First-principles data

| Formula | Space group | Theory | Remark | Result | observed |
|---|---|---|---|---|---|
| beryllium sulphate | I-4 | revPBE | - | cell length a 4.681 Å; unit cell dimension c 7.029 Å | a = 4.493, c = 6.894 Å (tetragonal) |
| BiVO2(SeO3)2 | P2_1/c | r2SCAN+rVV10 | - | cell length a 6.758 Å; cell parameter along the b axis 7.100 Å; unit cell dimension c 27.063 Å; β 90.49 ° | - |
| cubic rubidium tetrahydroborate | F-43m | DFT (LDA) | - | cell length a 6.668 Å | - |
| C-type yttria | - | HSE06+D3 | - | cell length a 10.508 Å | a = 10.607 Å (bixbyite) |
| Ru3Sn7 | Im-3m | revPBE+D3 | - | cell length a 9.324 Å | a = 9.353 Å (293 K, diffraction) |
| tellurium tetrachloride | C2/c | optB86b-vdW | - | cell length a 16.784 Å; cell parameter along the b axis 10.454 Å; unit cell dimension c 14.981 Å; β 116.75 ° | - |
| hexagonal yttrium orthoaluminate | P6_3/mmc | PBE+D3 | - | cell length a 3.454 Å; unit cell dimension c 11.412 Å | a = 3.68, c = 10.52 Å ((1,0)-type) |
| cadmium telluromolybdate | P-42_1m | PBE+D3 | D3 may have made this false | cell length a 5.298 Å; unit cell dimension c 9.084 Å | a = 5.284 Å (tetragonal) |
| iron(II) sulfate | Pnma | optB86b-vdW | - | cell length a 8.745 Å; cell parameter along the b axis 6.739 Å; unit cell dimension c 4.802 Å | a = 8.704, b = 6.801, c = 4.787 Å (293 K, diffraction, on the paper's own axes) |
| hexagonal lutetium manganite | P6_3cm | HSEsol | - | cell length a 5.977 Å; unit cell dimension c 11.277 Å | a = 6.04, c = 11.395 Å (single crystal, powder X-ray diffraction of ground crystal) |
| C15 ScNi2 | - | rVV10 | - | cell length a 6.934 Å | a = 6.926 Å (C15 Cu2Mg type) |
| K3CdB5O10 | P2_1/c | MS2 | - | cell length a 7.549 Å; cell parameter along the b axis 19.413 Å; unit cell dimension c 8.372 Å; β 118.77 ° | - |
| GdAgGe | P-62m | RPBE | - | cell length a 7.320 Å; unit cell dimension c 4.306 Å | a = 7.17, c = 4.241 Å (hexagonal ZrNiAl-type, single crystal, 300 K, powder XRD) |
| Heusler Ni2TiAl | - | PBE0 | - | cell length a 5.843 Å | a = 5.87 Å |
| monoclinic B2S3 | P21/c | r2SCAN0 | - | cell length a 4.166 Å; cell parameter along the b axis 10.790 Å; unit cell dimension c 18.991 Å; β 96.20 ° | - |
| defect chalcopyrite HgIn2Te4 | I-4 | DFT-PBE | - | cell length a 6.408 Å; unit cell dimension c 12.691 Å | a = 6.186, c = 12.37 Å (defect chalcopyrite, 298 K, structure assignment uncertain) |